Calculated properties

At the HSE06@PBE level, BaO6PbSn2 (Amm2) ((001)-plane biaxial strain: +1%) shows a calculated minimum vertical band gap of 2.680 eV.

According to r2SCAN meta-GGA, KO6ScZr2 (I-42m) (using the KScTi2O6 cell parameters) has a calculated minimum vertical band gap of 4.164 eV.

According to HSEsol, hafnium titanate (HfTiO4) (I-4m2) ([110]–[001] shear strain: +2.25%) (remark: doubtful: the cells may differ in a second way, such as a distortion that only some of them made, so their differences needn't come from the stated change) has a calculated minimum vertical band gap of 4.325 eV.

At the HSE06@PBE level, NaAlO2 (Fd-3m) shows a calculated minimum vertical band gap of 2.891 eV.

At the DFT (PBEsol) level, CuIn2LiTe4 (I-4) (under biaxial strain of +3% in the (001) plane, other dimensions fixed) shows a calculated minimum vertical band gap of 0.439 eV.

At the DFT (PBEsol) level, Al2As2In3P3 (Imm2) (using the Ga3Al2P3As2 cell parameters) shows a calculated minimum vertical band gap of 1.345 eV.

At the HSE06@PBE level, LiZnP (F-43m) shows a calculated minimum vertical band gap of 2.397 eV.

According to HSE06 hybrid DFT, tin(IV) oxide (SnO2) (C2/m) has a calculated minimum vertical band gap of 2.466 eV. In the lab, SnO2 (P42/mnm) shows a band gap of 3.5 eV (n-type electrode).

At the DFT (PBE) level, Al3NO3 (R-3m) ([0001] axis strained by +2%, remaining dimensions unchanged) shows a calculated minimum vertical band gap of 3.944 eV.

At the HSE06@PBE level, 1T-HfS2 (P-3m1) (-1% uniaxial strain along [11-20]) shows a calculated minimum vertical band gap of 2.780 eV.

According to HSE06 hybrid DFT, Ge2O6TiZr (I4mm) has a calculated minimum vertical band gap of 4.221 eV.

According to HSE06@PBE, LaYGa2O6 (P4/mmm) (at 6 GPa) has a calculated minimum vertical band gap of 4.950 eV.

According to LAK, beta-gallium mononitride (1.5 GPa) has a calculated minimum vertical band gap of 2.383 eV. Experiment gives GaN (zincblende, F-43m) at ambient pressure a band gap of 3.3 eV (0 K, direct).

According to MS2, Ge2K2Se5 (P21/m) ([001]–[010] shear strain: +4.5%) has a calculated minimum vertical band gap of 2.252 eV.

According to DFT-LDA, SSeW (Cm) ((100)-plane biaxial strain: +1.6%) has a calculated minimum vertical band gap of 1.436 eV. Experimentally, SSeW (alloy, P63/mmc) has an optical gap of 1.77 eV (1 layer, micro-photoluminescence peak).

According to HSEsol, cubic lead(II) zirconate (Pm-3m) has a calculated minimum vertical band gap of 3.370 eV.

At the GW (G₀W₀@PBEsol) level, MoSTe (R3m) (4 GPa) shows a calculated minimum vertical band gap of 1.868 eV.

At the HSE06@PBE level, F6InY (P4/mmm) ((110)-plane biaxial strain: +1.5%) shows a calculated minimum vertical band gap of 7.094 eV.

At the HSE06 hybrid DFT level, BiIn3O6 (R3) ((0001)-plane biaxial strain: +2%) shows a calculated minimum vertical band gap of 3.307 eV.

According to DFT-LDA, zinc-blende cadmium monosulfide (F-43m) has a calculated minimum vertical band gap of 0.871 eV. Experiment gives it a band gap of 2.5 eV (β, zincblende).

At the AM05 level, Cs2AgTaS4 (Fddd) (-1.5% uniaxial strain along [100]) shows a calculated minimum vertical band gap of 2.642 eV.

According to MS2, a 2D slab of tin(II) oxide (SnO) (+1.5% uniaxial strain along the shortest lattice vector) has a calculated minimum vertical band gap of 3.412 eV.

According to DFT (PBE), zirconium(IV) silicate (ZrSiO4) (P2/c) (6 GPa) has a calculated minimum vertical band gap of 3.828 eV.

According to PBE+D3(BJ), B2Ba2HgO6 (R-3m) (2.5 GPa) has a calculated minimum vertical band gap of 1.666 eV.